First-principles data

* rhombohedral GaAl3O6 [R-3], O self-interstitial: r²SCAN Eb of one added O atom -3.59 eV, excess volume of the cell with one added O atom over the pristine cell 7.3 Å3, net cell magnetic moment change ΔM for one added O atom 0.00 μB
* Ru3Si [P4/mmm], neutral Ru vacancy: r2SCAN with the RPA's correction RPA-corrected ruthenium vacancy formation energy 1.99 eV
* (331) cubic CaScPd2 surface [Fm-3m]: r²SCAN surface energy 1.0 J/m2
* Zr3PbC2 MAX phase: r²SCAN mean atomic volume 17 Å³/atom
* cubic BaSrMo2O6 [Fm-3m], neutral O vacancy: r²SCAN net moment change per monovacancy (ΔM_vac) 0.00 μB
* monoclinic YIn7Ga24O48 [Cm]: B3LYP volumetric mass density 5.63 g cm⁻³, energy above the convex hull of competing phases 96 meV per atom
* monoclinic SrErF5 [C2/c]: r2SCAN+rVV10 mean atomic volume 13 Å³/atom
* AlSb [F-43m], (110) surface: DD-RSH-CAM, as a correction to r2SCAN DD-RSH-CAM electron affinity 3.40 eV, IP (DD-RSH-CAM, most stable surface) 5.21 eV [lab value: electron affinity = 3.6 eV (single crystal, (110) face, 300 K), ionisation energy = 5.22 eV ((110) face)]
* PrHf4N6 [Cmcm]: r²SCAN formation energy -1.9 eV atom⁻¹
* tetragonal Sr3In2O6 [I4/mmm], start: r²SCAN: G0W0@r2SCAN minimum direct G0W0 band gap (r2SCAN starting point) 3.65 eV, energy difference between the lowest direct and fundamental quasiparticle gaps (G₀W₀, r²SCAN starting point) 0.90 eV
* monoclinic InSbS4 [P2/m]: DD-RSH-CAM with spin-orbit coupling theoretical smallest vertical gap relative to the band gap Eg, both from DD-RSH-CAM 0.35 eV
* perovskite CaRhO3 [Pnma]: r²SCAN largest atom-resolved magnetic moment 0.50 μB, magnetic polarization J 0.21 T, magnitude of the spin polarization at the Fermi level 100 %
* monoclinic CdMnI4 [C2/m]: r2SCAN+rVV10 electron density-of-states effective mass 0.88 m0, m*_DOS,h 1.40 m0, minimum energy separation to the next conduction band for states near the CBM 0.72 eV, effective electron mass mn* in the direction of lowest mass 0.32 m0, electron effective mass in the heaviest direction 6.79 m0, energy of the lowest opposite-spin conduction state above the conduction band minimum 0.43 eV
* In2AlN3 [Cmc21]: r²SCAN volumetric mass density 6.05 g cm⁻³, energy above the convex hull of competing phases 44 meV per atom, cohesive energy 4.36 eV atom⁻¹
* orthorhombic Cu2SiSeS2 [Imm2]: r²SCAN formation energy -0.5 eV atom⁻¹
* (10-10) hexagonal RbMo3Te3 surface [P6_3/m]: RPBE surface energy 0.1 J/m2